Crystal & Symmetry & System & Method & Remark & Result & measured \\
\hline
AuMgNa4 & #97 & (110)-plane biaxial strain: +1.5% & DFT (PBE) & - & density of states within about 0.2 eV of the Fermi energy 0.398 states/eV per atom; ΔE vs. the undeformed cell 1.462 meV/atom; avg. in-plane stress (+ = tension) 0.559 GPa & - \\
TaSiC2 & #156 & - & DFT (PBE) & doubtful: it includes the strain energy of another functional's geometry & ΔEf 0.00 eV atom⁻¹ & - \\
BiSbS3 & #8 & - & PBE+D3(BJ) & - & ΔEf -0.37 eV atom⁻¹ & - \\
NiNa2O2 & #71 & uniaxially strained by +2% along [100] & PET-MAD-S 1.6 (machine-learned potential) & - & ΔE vs. the undeformed cell 3.542 meV/atom; uniaxial stress (tension positive) 4.681 GPa & - \\
NiPtFe3 & #99 & uniaxially strained by +0.8% along [001] & DFT (PBEsol) & - & average lateral strain -0.254 % & - \\
InAlSe3 & P63/mmc & - & SevenNet-0 (machine-learned potential) & - & ΔEf -0.59 eV atom⁻¹ & - \\
ordered Hf0.5Zr0.5O2 & #59 & uniaxially strained by +0.5% along [100] & DFT (PBE) & - & mean atomic volume 11.4 A^3/atom & - \\
rock-salt lanthanum phosphide & #225 & - & DFT (PBE) & - & mean atomic volume 27.7 A^3/atom & volume 27.34 Å³/atom (diffraction) \\
NiK2As2 & #63 & - & DFT-LDA & - & ΔEf -0.44 eV atom⁻¹ & - \\
RuSi2 & #225 & cell parameters taken from NiSi2 & DFT (PBE) & - & density of states within about 0.2 eV of the Fermi energy 0.640 states/eV per atom; mean Fermi velocity ⟨vF⟩ 6.298 10⁵ m/s; stiffness matrix element C11 253.6 GPa; stiffness matrix element C12 279.1 GPa; stiffness matrix element C44 -43.89 GPa & - \\
SrZrNi4P4 & C2/m & -1.5% biaxial strain in the (100) plane, other dimensions held & optB88-vdW & - & density of states within about 0.2 eV of the Fermi energy 0.312 states/eV per atom & - \\
In5P3As2 & R3m & - & PET-OMat-S (machine-learned potential) & without LO-TO splitting & highest optical phonon frequency at Γ 309 cm^-1 & - \\
SnZrSrCaO6 & #216 & - & r2SCAN+rVV10 & - & ΔEf -3.02 eV atom⁻¹ & - \\
titanium monofluoride (TiF) & #131 & at p = 10 GPa & SCAN & - & density of states within about 0.2 eV of the Fermi energy 0.914 states/eV per atom; mean Fermi velocity ⟨vF⟩ 2.799 10⁵ m/s & - \\
Nb4Pd3P8 & P-4m2 & at 9 GPa & DFT (PBEsol) & - & calculated E_gap 0.00 eV & - \\
In2LuScO6 & #121 & - & DFT (PBEsol) & - & mh* (harmonic average over directions) 0.785 m_e & - \\
Pd3Sc & #221 & cell parameters taken from LaPd3 & r2SCAN+rVV10 & - & mean Fermi velocity ⟨vF⟩ 4.088 10⁵ m/s & - \\
LaRbO2 & #166 & - & PBE+D3 & - & average electron effective mass 0.68 m_e & - \\
ZrTiGe2O8 & #119 & - & DFT (PBE) & - & mh* (harmonic average over directions) 2.448 m_e & - \\
Te2Nb2O9 & #43 & - & DFT (PBEsol) & - & average electron effective mass 1.14 m_e & - \\
monoclinic nickel tungstate & - & FM spin arrangement & PBEsol+U & - & magnetic moment per atom 0.33 μB per atom & - \\
AlVC2 & P3m1 & - & DFT (PBE) & - & density of states within about 0.2 eV of the Fermi energy 0.268 states/eV per atom & - \\
YScB2N4 & P2/m & - & PET-OMat-S (machine-learned potential) & - & wavenumber of the lowest-lying optical phonon at the Brillouin zone centre (negative if imaginary) -554.0 cm^-1 & - \\
RhCo5 & #25 & - & DFT (PBE) & - & ΔEf 0.03 eV atom⁻¹ & - \\
hcp ruthenium & #194 & - & DFT (PBE) & - & mean atomic volume 13.8 A^3/atom & volume 13.57 Å³/atom (diffraction) \\
TaSi3C4 & #156 & - & revTPSS & doubtful: it includes the strain energy of another functional's geometry & ΔEf -0.19 eV atom⁻¹ & - \\
K2Cs & #194 & biaxially strained by -3% in the (0001) plane, cell otherwise fixed & MACE-MPA-0 (machine-learned potential) & - & ΔE vs. the undeformed cell 6.695 meV/atom; avg. in-plane stress (+ = tension) -0.410 GPa & - \\
niobium dioxide (NbO2) & #141 & uniaxially strained by +1.5% along [001] & MACE-MPA-0 (machine-learned potential) & - & ΔE vs. the undeformed cell 1.475 meV/atom; uniaxial stress (tension positive) 2.538 GPa & - \\
Pb2W & #180 & at p = 0.5 GPa & EAM (force field) & doubtful: it relaxed to a cell whose proportions differ from the given one's by over 8% & mean atomic volume 25.8 A^3/atom & - \\
ordered Sc0.5In0.5N & #166 & - & WC & doubtful & mh* (harmonic average over directions) 0.413 m_e & - \\
MoTiS5 & #6 & - & MS2 & doubtful: it includes the strain energy of another functional's geometry & ΔEf -0.47 eV atom⁻¹ & - \\
wurtzite Si0.5Ge0.5 & - & - & AM05 & doubtful: it includes the strain energy of another functional's geometry & ΔEf 0.03 eV atom⁻¹ & - \\